DFT results

Compound; Space group; System; lab value; Theory; Remark; Result
PbFCl-type LaOCl; -; -; a = 4.119, c = 6.883 Å (PbFCl type); vdW-DF-cx; -; "length of lattice vector a 4.078 Å; unit cell dimension c 6.867 Å"
MgAl₂O₄ spinel; Fd-3m; -; a = 8.08 Å (fcc, 298 K); r2SCAN; -; length of lattice vector a 8.084 Å
CaFe2O4-type SrIn₂O₄; -; single point on the r2SCAN geometry; band gap 3.67 eV (orthorhombic, powder, diffuse reflectance); an optimally tuned hybrid with spin-orbit coupling; -; calculated E_gap 4.05 eV
NaIn(TeO₃)₂; Pbca; -; -; B3LYP; -; formation energy per atom -1.36 eV/atom
monoclinic CuF2; P21/c; -; -; r2SCAN; in its own antiferromagnetic order; magnetic moment 0.00 Bohr magnetons per atom
HoRh; Pm-3m; -; a = 3.377 Å (CsCl type, 298 K); BEEF-vdW; -; length of lattice vector a 3.422 Å
CsTmZnTe₃; Cmcm; -; -; RPBE; 4f levels left out; calculated E_gap 1.54 eV
USi₃; Pm-3m; -; formation enthalpy -31.6 kcal/mol, or -0.343 eV/atom (298 K); BEEF-vdW, with its ensemble's spread; -; formation energy per atom -0.37 eV/atom
half-Heusler LaPdBi; -; -; -; r2SCANh; -; calculated direct band gap 1.04 eV
Fe2P; P-62m; -; volume 11.42 Å³/atom (85 K, diffraction); optB86b-vdW; -; average volume per atom 10.9 Å^3/atom
FeB-type LaSi; -; -; formation enthalpy -130 kJ/mol (298 K); rVV10; -; formation energy per atom -0.66 eV/atom
WTe2; Pmn21; -; -; r2SCAN0; -; average volume per atom 27.6 Å^3/atom
RbInS₂; C2/c; based on the r²SCAN-rVV10 crystal structure; -; r2SCANh; -; calculated direct band gap 3.34 eV
V₅Ge₃; I4/mcm; -; formation enthalpy -331.8 kJ/mol (tetragonal, 298 K); r2SCAN+D4; -; formation energy per atom -0.44 eV/atom
hexagonal LiIO₃; -; -; electronic permittivity 3.06 (along c, measured optical dielectric tensor); LDA; -; ε_inf 4.35
BiVO2(SeO3)2; P21/c; on the r2SCAN structure; -; HSE06; it relaxed far from the starting structure; calculated E_gap 3.47 eV
chalcopyrite CuGaS₂; I-42d; -; -; r2SCAN; -; maximum phonon frequency at Γ with the non-analytical term correction 390 1/cm
Na3WO4Cl; P4/nmm; -; a = 7.518, c = 5.36 Å (293 K, diffraction); MS2; -; "length of lattice vector a 7.467 Å; unit cell dimension c 5.307 Å"
NbIr; P4/mmm; -; Young's modulus 268 GPa (L1_0); HSEsol; -; "isotropic shear modulus 120 GPa; orientation-averaged Young's modulus 318 GPa; ν_iso 0.326; second-order elastic constant C11 502 GPa; second-order elastic constant C12 180 GPa; second-order elastic constant C13 210 GPa"
orthorhombic CaCl2; Pnnm; -; volume 28.09 Å³/atom (diffraction); SCAN; -; average volume per atom 27.8 Å^3/atom
Al2SiO4(OH)2; Pnma; -; -; r2SCAN+rVV10; -; "length of lattice vector a 8.943 Å; cell length b 8.502 Å; unit cell dimension c 4.656 Å"
LaIr₃; R-3m; -; -; PBE+D3; -; magnetic moment 0.00 Bohr magnetons per atom
Ba6Al4(B6O13)(B6O14)(BO3)2; P-1; -; -; B3LYP; -; "length of lattice vector a 7.099 Å; cell length b 14.111 Å; unit cell dimension c 14.872 Å; lattice angle α 87.01 °; β 88.87 °; unit cell angle ∠(a, b) 84.01 °"
Bi12TiO20; I23; -; C44 24 GPa (295 K); r2SCANh; -; "second-order elastic constant C33 130 GPa; second-order elastic constant C44 22.9 GPa; second-order elastic constant C66 22.9 GPa"
orthorhombic GdScO₃; -; -; GdScO3 (Pnma): refractive index 2.17 (film, ellipsometry at 400 nm); B3LYP; of the electrons alone, at long wavelengths; "RI 2.05; birefringence δ 0.0506"
ZnAl₂O₄ spinel; Fd-3m; -; volume 9.44 Å³/atom (diffraction); vdW-DF2; -; average volume per atom 10.1 Å^3/atom
c-BP; -; -; a = 4.538 Å (sphalerite, 298 K, low-temperature form); HSE06+D3; -; length of lattice vector a 4.485 Å
SmScO3; Pnma; -; SmScO3 (Pnma): band gap 5.55 eV (film, ellipsometry); r2SCANh; 4f levels left out; calculated E_gap 5.95 eV
NaH; Fm-3m; -; volume 14.53 Å³/atom (diffraction); r2SCAN+D4; -; average volume per atom 13.7 Å^3/atom
half-Heusler TiPtSn; F-43m; -; -; HSEsol; -; calculated E_gap 1.36 eV
Cr₂GaC; P6₃/mmc; -; -; rev-vdW-DF2; -; Cr spin magnetic moment ms 0.49 Bohr magnetons
BaCuSF; P4/nmm; -; -; SCAN; -; average volume per atom 18.9 Å^3/atom